Computed values

| compound | expt. | functional | remark | largest spin moment on one atom [μB] |
|---|---|---|---|---|
| wolframite-type NiMoO4 | NiMoO4 (C2/m): ordered moment = 1.62 μB (for Ni, 1.5 K, neutron powder diffraction) | DFT-PBEsol | not the ground state | 1.476 |